DFT results

Experiment gives Ag (Fm-3m) a volume of 17.05 Å³/atom (293 K, diffraction).
Q: What does r2SCAN give for body-centered cubic Ag?
A: The average volume per atom is 17.4 Å³ per atom.

Q: What does r²SCAN+rVV10 give for the (100) surface of Ag2Ti2VO6(PO4) (P21)?
A: The ionization potential (IP) is 6.61 eV.

Task: estimate the r²SCAN+D3 result for Lu3BS6 (Cmc21).
Answer: shear modulus of elasticity 38 GPa and E-modulus 97 GPa

Q: What does r2SCAN give for HfPtGe (Pnma)?
A: The theoretical density is 14.71 g/cm^3, the cohesive energy (E_coh) is 6.27 eV atom⁻¹ and the D(EF) is 0.05 per eV per atom.

In the lab, Ga2O3 (C2/m) shows a volume of 10.44 Å³/atom (273 K, diffraction).
Task: estimate the r2SCAN result for Ga₂O₃ (R3̄, no. 148).
Answer: average volume per atom 9.9 Å³ per atom

Task: estimate the r²SCAN, Reuss's bound at 300 K result for phenakite-type Be₂GeO₄.
Answer: bulk modulus in the Reuss approximation at T = 300 K from the r2SCAN meta-GGA 168.5 GPa

Task: estimate the r2SCAN result for Ti₂B₂N (R3̄m, no. 166).
Answer: shear modulus of elasticity 214 GPa and E-modulus 509 GPa

Task: estimate the r²SCAN+U result for NiSrO₂ (Cmcm, no. 63).
Answer: shear modulus of elasticity 60 GPa and E-modulus 153 GPa